First-principles data

Crystal; Space group; System; Theory; Remark; Result; measured
Pb4MgS2Se3; R-3m; -; DFT-PBEsol; -; "shear modulus (VRH average) 29.88 GPa; Young's modulus (Voigt–Reuss–Hill average) 76.57 GPa; elastic stiffness coefficient c11 92.95 GPa; elastic stiffness coefficient c12 36.01 GPa; elastic stiffness coefficient c13 44.97 GPa"; -
Zr5Ni4Al; P4/m; uniaxial [110] strain of +1.6%; LDA (VWN); -; near-Fermi-level density of states (DOS, window half-width ≈ 0.2 eV) 0.716 states/eV per atom; -
Ca2Si3O8; C2/m; (001)-plane biaxial strain: -0.5%; DFT-HSE06; -; "cell parameter a 10.95 angstrom; b lattice parameter 5.552 angstrom; c 4.678 angstrom; density ρ 3.619 g/cm3; mean distance to the closest neighbouring atom 1.834 angstrom; shortest center-to-vertex distance in the Ca coordination polyhedron 2.233 angstrom"; -
Ag2BiAsSe4; Imma; external pressure of 2 GPa; DFT-PBEsol; -; near-Fermi-level density of states (DOS, window half-width ≈ 0.4 eV) 0.176 states/eV per atom; -
CrFeH; Pmma; (100)-plane biaxial strain: +1.5%; GAM; -; "near-Fermi-level density of states (DOS, window half-width ≈ 0.2 eV) 0.855 states/eV per atom; strain energy Es 5.177 meV/atom; mean in-plane normal stress in the tension-positive convention 8.063 GPa"; -
Sn3GaN; Cmcm; -; DFT-HSE06; -; near-Fermi-level density of states (DOS, window half-width ≈ 0.2 eV) 0.345 states/eV per atom; -
SrMgSn2Se4; P2/m; -; PET-OMAD-S (machine-learned potential); -; average volume per atom 26.1 Å³/atom; -
NiAgCu5; R3m; +1% biaxial strain in the (0001) plane; DFT-r2SCAN; -; ε⊥ (normal to the (0001) plane) -0.776 %; -
Y2CoWO6; R-3; no spin; DFT-HSE06; doubtful: it includes the strain energy of another functional's geometry; relative energy (reference: run with ferromagnetic initial moments) 1969 meV per Co atom; -
Pd6Ni2AuSn3; C2/m; -; DFT-r2SCAN; -; formation energy from the elements -0.34 eV per atom; -
UCoSb2; P4/nmm; -; DFT-PBEsol; not the ground state; net magnetization 0.52 Bohr magnetons per atom; -
Zr2Ni2Cu; C2/c; -; DFT-HSE06; -; calculated band-gap energy 0.00 eV; -
α-SnO; P4/nmm; -; HSE06+D3(BJ); -; average volume per atom 16.5 Å³/atom; volume 17.48 Å³/atom (diffraction)
MnH12TeO9; R3; external pressure of 3 GPa; mBEEF; -; electron effective mass 1.83 m0; -
Pb4CdS2Se3; R3m; external pressure of 4 GPa; DFT-HSE06; -; calculated band-gap energy 0.71 eV; -
C3H6N10O3; P1; external pressure of 8 GPa; PBEsol+D3(BJ); -; reciprocal of the direction-averaged inverse hole effective mass 1.765 m0; -
CrSi; P21/c; -; PBEsol+DMFT; -; "largest long-lived d-shell local moment in the paramagnetic state 0.332 μB; max. d-shell μ_inst 1.975 μB; quasiparticle mass enhancement factor m*/mb 1.371"; -
Bi2RuFeO6; C2/m; -; DFT-PBEsol; -; "cell parameter a 5.700 angstrom; b lattice parameter 5.325 angstrom; c 7.986 angstrom; density ρ 9.192 g/cm3; mean distance to the closest neighbouring atom 2.012 angstrom; β (conventional cell) 90.77 degrees"; -
B2 LaP; -; -; MS0; -; formation energy from the elements -1.27 eV per atom; LaP (NaCl type, Fm-3m): formation enthalpy -72.2 kcal/mol
Ba2HfO4; I4/mmm; -; DFT-HSE06; -; average volume per atom 16.5 Å³/atom; -
Mo3Au5; Pmm2; at the lattice parameters of Mo3Pd5; DFT-r2SCAN; -; near-Fermi-level density of states (DOS, window half-width ≈ 0.2 eV) 0.516 states/eV per atom; -
Zr2Ti2Zn; Cmmm; -; DFT-r2SCAN; -; calculated band-gap energy 0.00 eV; -
NbRu2In; Fm-3m; -; PET-OMat-S (machine-learned potential); -; "shear modulus (VRH average) 95.50 GPa; Young's modulus (Voigt–Reuss–Hill average) 248.1 GPa; elastic stiffness coefficient c11 322.1 GPa; elastic stiffness coefficient c12 147.5 GPa; elastic stiffness coefficient c44 101.4 GPa; νH 0.299"; -
AgAuCu3In; P-3m1; P-3m1 atomic arrangement with 100% mixed pairs; DFT-PBEsol; -; "near-Fermi-level density of states (DOS, window half-width ≈ 0.4 eV) 0.298 states/eV per atom; maximum zone-centre vibrational frequency of the computational cell 189.7 cm⁻¹; energy per atom referenced to the P3m1 atomic arrangement 4.324 meV/atom"; -
AgZnBi; C2/m; -; DFT-r2SCAN; -; near-Fermi-level density of states (DOS, window half-width ≈ 0.2 eV) 0.246 states/eV per atom; -
α-O; -; (100)-plane biaxial strain: -4.5%; rVV10; -; "largest O–ligand distance in the first coordination shell 1.228 angstrom; ε⊥ (normal to the (100) plane) 4.338 %"; -
Pb2ZrSnO6; Pmm2; (001)-plane biaxial strain: +1%; GW (G0W0 from r²SCAN); -; calculated Eg (direct) 3.806 eV; -
In2Al4P3As3; P3m1; -; DFT-HSE06; -; calculated Eg (direct) 1.764 eV; -
Mn4GaC2As; P-6m2; external pressure of 4.5 GPa; DFT-PBEsol; -; "near-Fermi-level density of states (DOS, window half-width ≈ 0.2 eV) 0.565 states/eV per atom; degree of spin polarisation around EF -24.10 %; maximum atom-resolved spin moment 1.719 μB"; -
In5AlP6; Pm; -; DFT-r2SCAN; -; average volume per atom 24.8 Å³/atom; -
ZrAgF6; Fm-3m; -; DFT (LDA); -; near-Fermi-level density of states (DOS, window half-width ≈ 0.2 eV) 0.709 states/eV per atom; -
NiTa2Se6; C2/m; external pressure of 1.5 GPa; DFT-HSE06; -; calculated band-gap energy 0.00 eV; -